DFT results

| Crystal | Space group | Case | Theory | Remark | Result | lab value |
|---|---|---|---|---|---|---|
| Ba<sub>2</sub>YPaO<sub>6</sub> | #225 | - | DFT (PBEsol) | - | crystallographic density D<sub>x</sub> 6.866 g/cm^3; average nearest-neighbor distance 2.349 angstrom; a-axis length 8.742 angstrom; average of the 6 shortest interatomic distances from the Y site 2.215 angstrom | a = 8.718 Å (X-ray powder camera) |
| ordered Cd<sub>0.25</sub>Zn<sub>0.75</sub>O | #38 | - | DFT (PBEsol) | - | incompressibility 119 GPa | - |
| ordered ZnS<sub>0.5</sub>Te<sub>0.5</sub> | #115 | - | PW91 | without LO-TO splitting | maximum zone-center phonon frequency (no LO-TO splitting) 266 cm-1 | - |
| trigonal Y<sub>2</sub>O<sub>2</sub>S | - | biaxially strained by +1% in the (11-20) plane | PET-OMat-S (machine-learned potential) | - | average volume per atom 16.8 Å³/atom | - |
| Sr<sub>2</sub>HfSnO<sub>6</sub> | #87 | - | DFT (PBE) | - | lowest Γ-point phonon frequency excluding acoustic modes (imaginary reported as negative) -80.04 cm-1 | - |
| CoNi<sub>3</sub>Si<sub>8</sub> | #12 | under uniaxial strain of -1% in the [010] direction | GFN1-xTB (tight binding) | - | E<sub>strained</sub> − E<sub>unstrained</sub> 0.132 meV atom⁻¹; σ (uniaxial, tension positive) -0.313 GPa | - |
| SnCuO2 | P4mm | - | PBE+D3(BJ) | doubtful | D(E) averaged from about 0.2 eV below to about 0.2 eV above E<sub>F</sub> 0.387 states/eV per atom | - |
| HfPtS<sub>2</sub>Te<sub>2</sub> | - | atomically thin sheet, uniaxial ε = +1.5% along the shortest lattice translation | DFT (PBE) | - | vacuum work function 4.59 eV | - |
| BaMo<sub>6</sub>S<sub>8</sub> | #148 | - | DFT (PBEsol) | - | a-axis length 9.156 angstrom; length of lattice vector c 11.73 angstrom; crystallographic density D<sub>x</sub> 5.672 g/cm^3; average nearest-neighbor distance 2.432 angstrom; distance from sulfur to the closest atom in its first coordination shell 2.366 angstrom; longest S–X distance (X = first-shell neighbor) 2.560 angstrom | a = 9.297, c = 11.773 Å (Chevrel phase, rhombohedral, 295 K, neutron powder diffraction) |
| MnNiCl<sub>2</sub>Br<sub>2</sub> | #12 | - | rVV10 | - | a-axis length 12.21 angstrom; lattice parameter b 3.678 angstrom; length of lattice vector c 6.382 angstrom; crystallographic density D<sub>x</sub> 4.030 g/cm^3; average nearest-neighbor distance 2.517 angstrom; conventional-cell β 98.10 degrees | - |
| zinc-blende GaN | F-43m | -2.4% biaxial strain in the (001) plane | PBE+D3(BJ)-ATM | - | average volume per atom 11.3 Å³/atom | unstrained GaN (P63mc): volume = 11.52 Å³/atom (diffraction) |
| InN | #216 | biaxially strained by -2% in the (001) plane | DFT-LDA | - | lowest Γ-point phonon frequency excluding acoustic modes (imaginary reported as negative) 467.5 cm-1 | - |
| AlPO<sub>4</sub> | #82 | - | PBE+D3(BJ)-ATM | - | lowest Γ-point phonon frequency excluding acoustic modes (imaginary reported as negative) 134.4 cm-1 | - |
| cubic GaAs | - | biaxially strained by -1.6% in the (001) plane | GW (G0W0 from PBE) | - | calculated E<sub>g</sub>^dir 0.699 eV | unstrained GaAs (F-43m): band gap = 1.42 eV (300 K, bulk) |
| NbTa<sub>2</sub>Al<sub>6</sub> | #21 | - | MACE-MPA-0 (machine-learned potential) | - | lowest Γ-point phonon frequency excluding acoustic modes (imaginary reported as negative) -65.92 cm-1 | - |
| Sr2MgWO6 | I4/m | -2.4% biaxial strain in the (001) plane | PBE0@PBE | - | calculated band-gap energy 5.57 eV | unstrained Sr2MgWO6 (I4/m): optical gap = 3.6 eV (at room temperature, from the onset of optical absorption) |